Simulation summary

When CoNi₃O₄ (R3̄m) is calculated with HSE06, the calculated lowest direct bandgap is 4.31 eV, the theoretical density is 6.73 g/cm³ and the formation energy with respect to competing phases is 10 meV per atom.

As measured, V2Cu2O7 (Fdd2) has a band gap of 2.13 eV (powder, diffuse reflectance). When blossite (V₂Cu₂O₇) is calculated with r²SCANh, the calculated energy gap is 2.81 eV.

We ran r²SCAN+DMFT at 600 K with a fixed double counting on Ni₅CoSi₃ (Amm2) (double counting: fixed, bands: r2scan, kelvin: 600) and found that its magnetic-ion PDOS normalized to the total DOS at the poorer DMFT gap edge (0 when the gap is absent or determined by a wide band) is 0.00 %.

When ZnCuSrF₇ (P2₁/c) is calculated with r²SCAN, the theoretical density is 4.76 g/cm³, the formation energy with respect to competing phases is -27 meV per atom and the cohesive energy per atom is 4.07 eV/atom.